Simulation summary

We ran rVV10 on C2HgN2S2 (space group No. 14) and found that its cell volume per atom is 19 Å³/atom. Experiment gives C2HgN2S2 (C2/m) a volume of 20.12 Å³/atom (diffraction).